DFT results

- AlB5P6 [Cm], uniaxial strain ∥ [100]: +1.6%: GFN1-xTB (tight binding) computed bandgap energy 1.52 eV
- Ge2STe [Cm], (001) plane strained biaxially by +2%, remaining dimensions unchanged: DFT-PBE computed bandgap energy 0.53 eV
- GaAl3O6 [R-3]: PBE0@PBE computed bandgap energy 7.31 eV [expt.: GaAl3O6 (alloy, R-3c): band gap = 7.88 eV (film, XPS energy-loss onset)]
- Hf2Ta5C7 [I4/mmm]: DFT-PBE computed bandgap energy 0.00 eV